DFT (PBEsol) predicts that CdCoSnSe4 (I-4) (remark: not the ground state) has a theoretical energy gap of 0.19 eV. evGW0@r²SCAN gives CdInPTe (R3m, No. 160) a theoretical minimum direct energy gap of 0.578 eV. DFT (PBEsol) gives γ-TeO2 (P212121, No. 19) (applied [010]–[001] shear of +3%) a lowest ω_opt(Γ) (< 0 if imaginary) of 56.30 cm^-1, a mean high-frequency relative permittivity of 5.440 and a static refractive index n(0) averaged over directions of 2.332. Experiment gives unstrained TeO2 (alpha, tetragonal paratellurite, P41212) an electronic permittivity of 5.38 (single crystal, along c, 300 K, FT-IR reflectance). Experiment gives unstrained TeO2 (phase not stated) a refractive index of 2.26 (single crystal, at 630 nm, anomalous Bragg diffraction geometry). DFT-LDA gives Zr4GaN3 (Pm-3m, No. 221) a density of states within about 0.2 eV of the Fermi energy of 0.351 states/eV per atom.